Calculated properties

r²SCAN+rVV10 gives the Pd3S(001)/Ag2BaSnS4(100) interface (remark: this method failed a lab check: work of separation) an interfacial work of separation of 1.04 J/m^2. r²SCAN gives AuPdTi2 (P4/mmm) a gold electric field gradient (V_zz) of -15.8 ×10²¹ V/m², a quadrupole asymmetry parameter for gold of 0.00, an Au quadrupolar coupling magnitude of 208 MHz and an Au NQR frequency ν_NQR (highest line) of 104 MHz. r²SCAN predicts that MoMnSb (F-43m) (remark: The state that began with all its spins parallel has lost its moments, and lies 5.6 meV per spin above this order in r2SCAN, which is far less than parallel spins do in the model. So its spins don't follow the model, and none of these values can be relied on) has a mean spins by Hirshfeld partitioning (Mn) of 0.92 μB. r²SCAN predicts that AuCa2NPd (P4/mmm) has a luminous transmittance of a 10 nm thick film of 39 %. r²SCAN predicts that Al2AsP (P-4m2) (remark: signs depend on the cell's orientation) has an electro-optical coefficient r13 of -0.92 pm/V and an electro-optical coefficient r51 of -0.92 pm/V. r²SCAN+rVV10 with HSE06 band edges predicts that R-3 CaSnF6(11-20) on Fm-3m PbS(100) (remark: this method missed its lab check) has a CBO (CaSnF6 relative to PbS) of 0.44 eV. r²SCAN + SOC gives Y2TiTe4 (C2/m) a magnetocrystalline anisotropy coefficient of 0.088 MJ/m³ and an anisotropy energy E_ani of 0.12 meV per magnetic atom. r²SCAN + SOC predicts that Mg3MnO4 (Cmmm) has a μ_orb of Mn (spins ∥ b) of 0.002 μ_B and a Mn orbital magnetic moment (spin quantization axis along a) of 0.003 μ_B. r²SCAN predicts that GaN with an a-Ti0.7Hf0.3O2 overlayer (remark: a learned potential made the glass) has a volumetric mass density of the gate dielectric of 4.977 g/cm3 and an electronic dielectric constant of the gate insulator of 4.516. G0W0@HSE06 predicts that pyrite-type ruthenium diselenide (structure from r2SCAN relaxation) has a calculated band-gap energy of 1.06 eV. In experiments on it, the band gap is 0.76 eV (single crystal, optical absorption). r²SCAN predicts that rutile TaO2 (P42/mnm) has a luminous transmittance of a 10 nm thick film of 72 %. r²SCAN+U shifted to the HSE06 gap predicts that BaFe2CmO5 (P4/mmm) has a refractive index at 589 nm of 1.90. r²SCAN with HSE06 band edges predicts that substitutional Fe on the Mg site (Fe(Mg)) in CdMg2O3 (P-3m1) has a classical electron capture barrier ΔE_b (initial charge +2) of 0.55 eV. r²SCAN predicts that the Mössbauer hyperfine parameters of 197Au in Au6Y2Zn (P-3m1) has a gold quadrupole splitting Δ of -0.86 mm/s, a gold electric field gradient (V_zz) of -8.06 ×10²¹ V/m² and a quadrupole asymmetry parameter for gold of 0.14. r²SCAN predicts that CaGa2IrPt (P4/nmm) has an Ir quadrupolar coupling magnitude of 292 MHz, an Ir NQR frequency ν_NQR (highest line) of 146 MHz, a platinum electric field gradient (V_zz) of 15.9 ×10²¹ V/m² and a quadrupole asymmetry parameter for platinum of 0.00. r²SCAN predicts that the Mössbauer hyperfine parameters of 193Ir in BaIrNi2 (R3m) has an iridium quadrupole splitting Δ of 3.11 mm/s, an iridium electric field gradient (V_zz) of 20.2 ×10²¹ V/m² and a quadrupole asymmetry parameter for iridium of 0.00. r²SCAN predicts that the Mössbauer hyperfine parameters of 193Ir in Ir3LaPd2 (P6/mmm) has an iridium quadrupole splitting Δ of -1.86 mm/s, an iridium electric field gradient (V_zz) of -12.0 ×10²¹ V/m² and a quadrupole asymmetry parameter for iridium of 0.08. r²SCAN gives Cu3MgMn4O12 (Im-3) a spin wave stiffness parameter D_sw of 166 meV Å² and an A_exch of 3.2 pJ/m. r²SCAN+U gives CoO6OsYb2 (P-1) an Os quadrupolar coupling magnitude of 99.4 MHz and an Os NQR frequency ν_NQR (highest line) of 54.7 MHz. r²SCAN with HSE06 band edges predicts that substitutional Cl on the O site (Cl(O)) in O12Sc2Se4Sr (P-1) (lattice site 2i, frac. coords [0.15, 0.65, 0.9]) has a ZPL of the conduction-band-to-defect transition (initial charge state +1) of 2.82 eV, a d_FC (electron capture, initial charge state +1) of 1.69 eV, a mean energy of the phonons coupled to electron capture by a center of charge +1 of 47 meV, a lower limit of the Huang-Rhys parameter for electron capture at q = +1 of 35.8, a classical electron capture barrier ΔE_b (initial charge +1) of 0.19 eV and a luminescence peak if a centre of charge +1 captures an electron radiatively of 1.13 eV. r²SCAN predicts that FeK2O3 (C2/c) has a Néel temperature of 60 K, a mean-field critical temperature of 378 K, a Curie–Weiss temperature of -387 K, a width of the magnon spectrum of 50 meV and a maximum spin-wave velocity of 20 km/s. r²SCAN with HSE06 band edges gives interstitial Ni in anatase TiO2 (I41/amd) a PL band width W(300 K) for electron capture by the +3 state of 0.55 eV. r²SCAN predicts that Ca3Ge3Pt2 (Cmcm) has a platinum electric field gradient (V_zz) of 19.5 ×10²¹ V/m² and a quadrupole asymmetry parameter for platinum of 0.27. r²SCAN gives Ba2Ga3MgZn4 (P-4m2) a barium electric field gradient (V_zz) of 3.76 ×10²¹ V/m², a quadrupole asymmetry parameter for barium of 0.29, a Ba quadrupolar coupling magnitude of 21.5 MHz, a Ba NQR frequency ν_NQR (highest line) of 10.9 MHz, a magnesium electric field gradient (V_zz) of 0.26 ×10²¹ V/m² and a quadrupole asymmetry parameter for magnesium of 0.00.